{"formula": "tetragonal GeSi5", "sg": "I-4m2", "case": "-2% uniaxial deformation along [110]", "xc": "PET-OMat-S (machine-learned potential)", "mean atomic volume [Å^3/atom]": 20.7}
{"formula": "hexagonal V3Ag4", "sg": "P6/mmm", "xc": "vdW-DF-cx", "mean atomic volume [Å^3/atom]": 15.1}
{"formula": "CsLiGeF6", "sg": "P312", "xc": "SevenNet-l3i5 (machine-learned potential)", "mean atomic volume [Å^3/atom]": 17.5}
{"formula": "Pt5InP", "sg": "P4/mmm", "xc": "r2SCAN meta-GGA", "remark": "doubtful", "basal-plane resistivity due to electron-phonon scattering at 300 K [μΩ·cm]": 19.06, "c-axis resistivity due to electron-phonon scattering at 300 K [μΩ·cm]": 13.56, "electron-phonon coupling constant λ": 0.176, "electron mean free path at 300 K [nm]": 21.47}
{"formula": "tetragonal ordered Sn0.2Si0.8C", "sg": "I-4m2", "xc": "DFT (PBEsol)", "remark": "doubtful", "static relative permittivity": 11.3}
{"formula": "monoclinic ordered InSbSe0.5S0.5Te2", "sg": "Cm", "xc": "r2SCAN+D4", "enthalpy of mixing ΔH_mix from the C2/m end members InSbSeTe2 and InSbSTe2 [meV/atom]": 3.379}
{"formula": "monoclinic Cs2LaBiSe4", "sg": "P2/m", "xc": "vdW-DF-cx", "hole effective mass mh* harmonically averaged over directions [mₑ]": 0.530}
{"formula": "Fr2Na3Cl5", "sg": "C2/m", "xc": "DFT (PBEsol)", "mean atomic volume [Å^3/atom]": 30.3}
{"formula": "trigonal SrRu2O6", "sg": "P-31m", "case": "+1.6% (10-10) biaxial strain, out-of-plane dimension fixed", "xc": "GAM", "calculated band gap Eg [eV]": 0.00, "measured": "unstrained SrRu2O6 (P-31m): band gap = 0.4 eV (single crystal, 10 K, Ru L3 RIXS)"}
{"formula": "cubic SrAg5", "sg": "F-43m", "case": "cell parameters taken from LaAg5", "xc": "mBEEF", "electronic density of states near the Fermi level (within about 0.2 eV) [states/eV per atom]": 0.455}
{"formula": "rhombohedral sodium bismuth sulfide", "sg": "R-3m", "case": "cell parameters taken from NaBiSe2", "xc": "DD-r2SCANH+SOC", "calculated band gap Eg [eV]": 1.64, "measured": "NaBiS2 (alloy, Fm-3m): band gap = 1.4 eV (nanostructure, optical absorption)"}
{"formula": "Y3Ag3ZrTe8", "sg": "R-3m", "case": "on the lattice of Y3In3ZrTe8", "xc": "HSE06 hybrid DFT", "calculated direct band gap [eV]": 1.134}